Computed values

ordered HgGaS$_{0.25}$Se$_{1.75}$ (space group P3m1) by PBE+D3(BJ) → calculated band gap 0.00 eV
GeSb$_{2}$SeTe$_{3}$, sheet, under an in-plane biaxial strain of +1.5% by DFT (PBEsol) (remark: doubtful) → electron affinity 5.08 eV
LiF (lithium fluoride) (space group Fm$\bar{3}$m), (001) in-plane biaxial strain of +1% by GW (G₀W₀@PBE) → calculated smallest direct gap 13.20 eV [experiment: unstrained LiF (Fm-3m): band gap 14.2 eV]
hexagonal tungsten silicide, (10$\bar{1}$0) in-plane biaxial strain of +1.5% by DFT (PBEsol) → volume 13.7 Å³ per atom [experiment: unstrained WSi2 (I4/mmm): volume 13.48 Å³/atom (diffraction)]
2H-copper indium oxide (space group P6$_{3}$/mmc) by PET-OMAD-S+D3(BJ) (machine-learned potential) → volume 13.4 Å³ per atom [experiment: CuInO2 (R-3m): volume 13.60 Å³/atom (diffraction)]
MgZn2O3 (space group Imm2), -0.8% biaxial strain in the (001) plane by rigid-ion Morse (force field) → volume 11.8 Å³ per atom
TlGaSSe, sheet by DFT (PBEsol) → mean in-plane Young's modulus of the sheet 55.54 N/m
Ga$_{5}$AlN$_{6}$ (space group Cm) by PET-MAD-S 1.6 (machine-learned potential) → shear modulus (Hill average) 113.1 GPa, Young's modulus (Hill average) 283.7 GPa, Poisson's ratio (Hill average) 0.254, Vickers hardness (empirical estimate) 17.08 GPa, longitudinal speed of sound in a polycrystal 7.777 km/s, transverse speed of sound in a polycrystal 4.465 km/s
Cd$_{4}$Hg$_{2}$S$_{5}$Te (space group P3m1) by DFT (PBE) → density 5.665 g/cm³, mean distance to the nearest neighbour 2.592 Å, lattice constant a 4.279 Å, lattice constant c 21.05 Å, mean distance from the Hg site to its 4 nearest neighbours 2.671 Å
cinnabar (HgS) (space group P3221), -2.25% biaxial strain in the (10-10) plane by PBEsol+D3(BJ) → volume 19.6 Å³ per atom [experiment: unstrained HgS (P3221): volume 23.55 Å³/atom (diffraction)]
Ta$_{3}$S$_{4}$ (space group C2/m), -2% [100] uniaxial strain by DFT (PBE) → lattice constant a 13.31 Å, lattice constant b 3.259 Å, lattice constant c 6.111 Å, density 9.168 g/cm³, mean distance to the nearest neighbour 2.477 Å, shortest distance from Ta to its first shell of neighbours 2.457 Å
BaSr$_{2}$MgSn$_{2}$O$_{8}$ (space group P$\bar{3}$m1) by DFT (PBE) (remark: doubtful) → hole mass (harmonic mean over directions) 1.823 m_e